{"formula": "orthorhombic Pd2CoNi4", "sg": "Imm2", "xc": "HSE12s", "density of states within about 0.2 eV of the Fermi level [states/eV per atom]": 0.265, "spin polarisation near the Fermi level [%]": -22.68, "largest spin moment on one atom [μB]": 2.504}
{"formula": "LaAuSi", "sg": "P63mc", "case": "on the lattice of LaAuGe", "xc": "DFT (PBEsol)", "mean distance to the nearest neighbour [Å]": 2.784, "mean distance from the Si site to its 3 nearest neighbours [Å]": 2.598}
{"formula": "hexagonal titanium monosulphide (TiS)", "sg": "P-6m2", "xc": "DFT (PBEsol)", "volume [Å³/atom]": 14.3, "experiment": "TiS (R-3m): volume = 14.86 Å³/atom (diffraction)"}
{"formula": "monoclinic Cd3SnPb2As3Sb3", "sg": "Cm", "xc": "SG4", "density of states within about 0.4 eV of the Fermi level [states/eV per atom]": 0.172}
{"formula": "rhombohedral C4F6", "sg": "R-3m", "case": "at 4.5 GPa", "xc": "HSE06+D3", "remark": "doubtful", "mean electron effective mass [m_e]": 3.50}
{"formula": "orthorhombic Cs2Cu2ZrTe4", "sg": "C222", "case": "-2.25% (001) biaxial strain, out-of-plane dimension fixed", "xc": "HSE06 hybrid DFT", "computed smallest direct gap [eV]": 2.386, "energy relative to the unstrained cell [meV/atom]": 6.917, "mean in-plane stress, positive in tension [GPa]": -1.310}
{"formula": "monoclinic AgNCO", "sg": "Cm", "xc": "r2SCAN+D3(BJ)", "density [g/cm³]": 4.511, "mean distance to the nearest neighbour [Å]": 1.438, "lattice constant a [Å]": 6.774, "lattice constant b [Å]": 11.94, "lattice constant c [Å]": 5.606, "β of the conventional cell [°]": 103.2}
{"formula": "tetragonal BaBiSe2F", "sg": "P4/nmm", "xc": "MS2", "remark": "doubtful: it includes the strain energy of another functional's geometry", "formation energy [eV/atom]": -1.80}